formula & symmetry & system & method & remark & result & lab value \\
\hline
RbGaCuN2 & P-4m2 & on the lattice of RbScCuN2 & PBE & - & density of electronic states g(E) within roughly 0.2 eV on either side of the Fermi level 0.542 states/eV per atom & - \\
tetragonal Mn-Fe-Co-Ni compound MnFeCo2Ni4 & #115 & - & RPBE & - & density of electronic states g(E) within roughly 0.2 eV on either side of the Fermi level 0.905 states/eV per atom; spin polarization P close to the Fermi level -35.75 %; maximum spin magnetic moment on a single atom 3.249 μB & - \\
monoclinic GeSi3C6 & #8 & - & GFN1-xTB (tight binding) & doubtful: it relaxed to a cell whose proportions differ from the given one's by over 8% & density of electronic states g(E) within roughly 0.2 eV on either side of the Fermi level 0.374 states/eV per atom; arithmetic mean of the Voigt and Reuss shear moduli 90.03 GPa; Young's modulus (Voigt–Reuss–Hill average) 229.6 GPa & - \\
cubic Mg-Lu compound MgLu & #221 & lattice fixed to that of MgDy & r2SCAN & - & density of electronic states g(E) within roughly 0.2 eV on either side of the Fermi level 0.920 states/eV per atom; mean Fermi velocity ⟨v_F⟩ 5.036 10⁵ m/s & - \\
B2 WMo & - & - & PBEsol & - & density of electronic states g(E) within roughly 0.2 eV on either side of the Fermi level 0.517 states/eV per atom; mean Fermi velocity ⟨v_F⟩ 6.422 10⁵ m/s & - \\
tetragonal BaCaNb2O6 (barium calcium niobium oxide) & #123 & +1.5% uniaxial strain parallel to [100] & PBEsol & - & density of electronic states g(E) within roughly 0.2 eV on either side of the Fermi level 0.243 states/eV per atom; E_strain 2.350 meV per atom; uniaxial tensile stress (negative in compression) 3.926 GPa & - \\
rhombohedral In4PAsSb2 & #160 & (0001) biaxial strain, ε = -1% & PBE & doubtful & density of electronic states g(E) within roughly 0.2 eV on either side of the Fermi level 0.050 states/eV per atom & - \\
NbCuCo2 & P4/mmm & - & WC & - & density of electronic states g(E) within roughly 0.2 eV on either side of the Fermi level 0.198 states/eV per atom; mean Fermi velocity ⟨v_F⟩ 4.068 10⁵ m/s & - \\
hexagonal VSi2 (vanadium disilicide) & #180 & lattice fixed to that of TaSi2 & LDA & - & density of electronic states g(E) within roughly 0.2 eV on either side of the Fermi level 0.625 states/eV per atom & - \\
hexagonal W-Mo-Ni compound WMoNi6 & #187 & - & PBEsol & - & density of electronic states g(E) within roughly 0.2 eV on either side of the Fermi level 0.878 states/eV per atom & - \\
monoclinic Ni-Cu-Sn compound Ni3Cu3Sn2 & #6 & (001) biaxial strain, ε = -3% & PBE & - & density of electronic states g(E) within roughly 0.2 eV on either side of the Fermi level 0.490 states/eV per atom; E_strain 14.90 meV per atom; average in-plane normal stress (+ tensile, − compressive) -5.252 GPa & - \\
rhombohedral LaVO3 (lanthanum vanadium trioxide) & #167 & - & AM05 & - & density of electronic states g(E) within roughly 0.2 eV on either side of the Fermi level 0.571 states/eV per atom; spin polarization P close to the Fermi level 90.05 %; maximum spin magnetic moment on a single atom 1.659 μB & LaVO3 (distorted perovskite, Pnma): ordered moment 1.3 μB (for V, neutron scattering) \\